Calculations on CSi7 in Pmm2 with LDA yield a cell volume per atom of 17 Å³/atom.
With PET-MAD-S 1.6 (machine-learned potential), we obtain for Pt5InAs in P4/mmm a cell volume per atom of 16 Å³/atom.
In experiments on Cu2SnS3 (Cc) at ambient pressure, the volume is 20.11 Å³/atom (diffraction). Calculations on dicopper tin trisulfide in Imm2 (under an applied pressure of 3 GPa) with PBEsol yield a cell volume per atom of 19 Å³/atom.
With PBEsol, we obtain for TaMo7 in P4/mmm a cell volume per atom of 16 Å³/atom.
Calculations on Ni3Ga2Al in P4/mmm with optB86b-vdW yield a cell volume per atom of 12 Å³/atom.
With rVV10, we obtain for ordered InTe0.5Se0.5 in Cm (+3% [010] uniaxial strain) (remark: doubtful: it relaxed to a cell whose proportions differ from the given one's by over 8%) a cell volume per atom of 31 Å³/atom.
With PET-OMat-S (machine-learned potential), we obtain for Na2K2SSe in P4mm a cell volume per atom of 31 Å³/atom.
Measurements on unstrained PbNb2O6 (R3m) find a volume of 13.62 Å³/atom (diffraction). With HSE06, we obtain for lead metaniobate in C2/m (ε_biax = -1.5% in the (001) plane) a cell volume per atom of 15 Å³/atom.
With r2SCAN, we obtain for InGaB2N3Sb in Cm a cell volume per atom of 16 Å³/atom.
With PBEsol, we obtain for InGa4NAs4 in R3m a cell volume per atom of 21 Å³/atom.
With PBEsol, we obtain for ordered Ge0.5Sn0.5Se in C2/m a cell volume per atom of 24 Å³/atom.
Calculations on In2Ga2NSb3 in P3m1 with PBEsol yield a cell volume per atom of 26 Å³/atom.
Calculations on Li6AsBi in P-6m2 with r2SCAN yield a cell volume per atom of 18 Å³/atom.
With vdW-DF3-opt2, we obtain for ordered Cs0.25Rb0.75I2 in Cm a cell volume per atom of 51 Å³/atom.
Calculations on Y3Ru2In in P4/mmm (ε_biax = -2% in the (110) plane) with HSE06 yield a cell volume per atom of 21 Å³/atom.
Experiment gives Au (P63/mmc) a volume of 17.77 Å³/atom (diffraction). Calculations on 2H-gold (hcp (A3) input geometry) with r2SCAN yield a cell volume per atom of 18 Å³/atom.